First-principles data

Within r²SCAN, SrCuSe2 [Cmcm] is found to have a cell length a of 4.286 Å, a length of lattice vector b of 20.44 Å, a cell length c of 4.793 Å, a density of 4.889 g/cc, a nearest-neighbor distance averaged over all atoms of 2.541 Å and a shortest bond length from Cu to its first coordination sphere of 2.337 Å. GeSi10C3 [R3m] was studied in rev-vdW-DF2, where its cell length a equals 3.644 Å, its cell length c equals 61.99 Å, its density equals 2.722 g/cc and its nearest-neighbor distance averaged over all atoms equals 2.111 Å. Within r²SCAN, the calcium copper oxide Ca3Cu2O5 [Immm] (under biaxial strain of -1% in the (010) plane) is found to have a cell length a of 3.189 Å, a length of lattice vector b of 3.832 Å, a cell length c of 19.66 Å, a density of 4.526 g/cc, a nearest-neighbor distance averaged over all atoms of 2.049 Å and a shortest bond length from O to its first coordination sphere of 1.915 Å. Within r²SCAN, Al4GaNP4 [Imm2] is found to have a cell length a of 3.738 Å, a length of lattice vector b of 18.76 Å, a cell length c of 5.196 Å, a density of 2.876 g/cc, a nearest-neighbor distance averaged over all atoms of 2.187 Å and a shortest bond length from Ga to its first coordination sphere of 2.174 Å. Within GGA-PBEsol, CoAl6 [R-3m] (spins ferromagnetic) is found to have a cell length a of 2.810 Å, a cell length c of 45.93 Å, a density of 3.503 g/cc and a nearest-neighbor distance averaged over all atoms of 2.644 Å. Within GGA-PBEsol, MnFe3Al2 [Cmmm] (at 4 GPa) is found to have a cell length a of 3.982 Å, a length of lattice vector b of 11.89 Å, a cell length c of 2.781 Å, a density of 6.973 g/cc, a nearest-neighbor distance averaged over all atoms of 2.393 Å and a shortest bond length from Mn to its first coordination sphere of 2.365 Å. Within r²SCAN+rVV10, InAl3STe5 [Cm] (under an applied pressure of 4.5 GPa) is found to have a cell length a of 19.24 Å, a length of lattice vector b of 4.019 Å, a cell length c of 6.915 Å, a density of 5.429 g/cc, a nearest-neighbor distance averaged over all atoms of 2.525 Å and a shortest bond length from In to its first coordination sphere of 2.765 Å. C10H4Br4N2 [Cc] was studied in r²SCAN+D3(BJ), where its cell length a equals 8.075 Å, its length of lattice vector b equals 20.41 Å, its cell length c equals 8.269 Å, its density equals 2.580 g/cc, its nearest-neighbor distance averaged over all atoms equals 1.348 Å and its β (conventional cell) equals 117.0 °. In the lab, it shows a = 8.111, b = 20.376, c = 8.266 Å (110 K, X-ray diffraction, on the paper's own axes). Within HSE, Cd4SSe2Te [P-4m2] (uniaxial strain ∥ [001]: +0.5%) is found to have a cell length a of 4.377 Å, a cell length c of 12.36 Å, a density of 5.382 g/cc, a nearest-neighbor distance averaged over all atoms of 2.653 Å, a shortest bond length from Cd to its first coordination sphere of 2.583 Å and a maximum distance from Cd to its first-shell neighbors of 2.804 Å. Within r²SCAN, the chromium titanium niobium nitride CrTi2NbN4 [I-4m2] is found to have a cell length a of 4.280 Å, a cell length c of 8.545 Å, a density of 6.295 g/cc and a nearest-neighbor distance averaged over all atoms of 2.102 Å. Cd2ZnSSe2 [Cmc21] (uniaxial strain ∥ [100]: -2.4%) was studied in HSE, where its cell length a equals 12.30 Å, its length of lattice vector b equals 7.301 Å, its cell length c equals 6.801 Å, its density equals 5.223 g/cc, its nearest-neighbor distance averaged over all atoms equals 2.456 Å and its shortest bond length from Se to its first coordination sphere equals 2.464 Å. TaRu2Al5 [I4/mmm] (at 6 GPa) was studied in r²SCAN, where its cell length a equals 4.080 Å, its cell length c equals 13.73 Å, its density equals 7.526 g/cc, its nearest-neighbor distance averaged over all atoms equals 2.540 Å and its mean distance between the ruthenium site and the 12 closest atoms equals 2.643 Å. Within r²SCAN+rVV10, Mo2O2ICl7 [P1] (under biaxial strain of +0.75% in the (100) plane) is found to have a cell length a of 6.278 Å, a length of lattice vector b of 6.545 Å, a cell length c of 7.995 Å, a density of 3.391 g/cc, a nearest-neighbor distance averaged over all atoms of 2.130 Å and a shortest bond length from O to its first coordination sphere of 1.698 Å. the Au-Ag compound Au8Ag3 [C2/m] (under biaxial strain of -1.5% in the (001) plane) was studied in r²SCAN, where its cell length a equals 9.101 Å, its length of lattice vector b equals 4.037 Å, its cell length c equals 10.74 Å, its density equals 16.54 g/cc, its nearest-neighbor distance averaged over all atoms equals 2.873 Å and its shortest bond length from Ag to its first coordination sphere equals 2.870 Å. D019 Fe3Ga (under biaxial strain of -1.5% in the (0001) plane) was studied in GGA-PBEsol, where its cell length a equals 5.017 Å, its cell length c equals 4.147 Å, its density equals 8.716 g/cc, its nearest-neighbor distance averaged over all atoms equals 2.440 Å, its shortest bond length from Ga to its first coordination sphere equals 2.509 Å and its maximum distance from Ga to its first-shell neighbors equals 2.560 Å. the niobium aluminum gallium carbide Nb6AlGaC2 [Amm2] (under biaxial strain of +3% in the (010) plane) was studied in r²SCAN, where its cell length a equals 8.721 Å, its length of lattice vector b equals 3.164 Å, its cell length c equals 11.13 Å, its density equals 7.330 g/cc, its nearest-neighbor distance averaged over all atoms equals 2.307 Å and its shortest bond length from Nb to its first coordination sphere equals 2.189 Å. Within r²SCAN, monoclinic Ag2CO3 (uniaxial strain ∥ [100]: -1.5%) is found to have a cell length a of 3.125 Å, a length of lattice vector b of 9.662 Å, a cell length c of 4.939 Å, a density of 6.152 g/cc, a nearest-neighbor distance averaged over all atoms of 1.600 Å and a shortest bond length from C to its first coordination sphere of 1.288 Å. Measurements on Ag2CO3 (P21/m) find a = 4.852, b = 9.549, c = 3.254 Å (295 K, synchrotron X-ray powder diffraction, on the paper's own axes). Measurements on unstrained Ag2CO3 (P21/m) find a density of 6077 kg/m³ (298 K). Within r²SCAN, the Pd-Cu-In compound Pd3Cu2In2 [R-3m] is found to have a cell length a of 4.474 Å, a cell length c of 19.14 Å, a density of 10.15 g/cc, a nearest-neighbor distance averaged over all atoms of 2.601 Å, a shortest bond length from In to its first coordination sphere of 2.627 Å and a maximum distance from In to its first-shell neighbors of 3.329 Å. Within r²SCAN, the Hf-Ti-Mo-Ir compound Hf2Ti2MoIr3 [I-4m2] (under biaxial strain of +1% in the (001) plane) is found to have a cell length a of 4.581 Å, a cell length c of 12.52 Å, a density of 14.23 g/cc, a nearest-neighbor distance averaged over all atoms of 2.766 Å, a shortest bond length from Ti to its first coordination sphere of 2.763 Å and a maximum distance from Ti to its first-shell neighbors of 3.240 Å. Within r²SCAN, Pb4Zn2Se3Te3 [C2/m] is found to have a cell length a of 18.79 Å, a length of lattice vector b of 4.296 Å, a cell length c of 9.083 Å, a density of 7.309 g/cc, a nearest-neighbor distance averaged over all atoms of 2.874 Å and a β (conventional cell) of 101.9 °. Within GGA-PBEsol, the gadolinium cobalt lead silicide GdCoPbSi2 [Aem2] (under an applied pressure of 7.5 GPa) is found to have a cell length a of 6.112 Å, a length of lattice vector b of 5.976 Å, a cell length c of 9.501 Å, a density of 9.180 g/cc, a nearest-neighbor distance averaged over all atoms of 2.365 Å and a shortest bond length from Gd to its first coordination sphere of 2.853 Å. the La-Ni-Ga compound LaNiGa3 [I4mm] (uniaxial strain ∥ [001]: -0.75%) was studied in r²SCAN, where its cell length a equals 4.286 Å, its cell length c equals 10.15 Å, its density equals 7.244 g/cc, its nearest-neighbor distance averaged over all atoms equals 2.534 Å, its shortest bond length from Ga to its first coordination sphere equals 2.353 Å and its maximum distance from Ga to its first-shell neighbors equals 2.398 Å. Within GGA-PBEsol, the titanium tungsten cobalt germanide Ti3WCo2Ge3 [Amm2] is found to have a cell length a of 3.484 Å, a length of lattice vector b of 10.95 Å, a cell length c of 6.607 Å, a density of 8.743 g/cc and a nearest-neighbor distance averaged over all atoms of 2.441 Å. Within r²SCAN, the tantalum tungsten carbide Ta3WC3 [R3m] is found to have a cell length a of 3.091 Å, a cell length c of 30.59 Å, a density of 15.01 g/cc and a nearest-neighbor distance averaged over all atoms of 2.186 Å.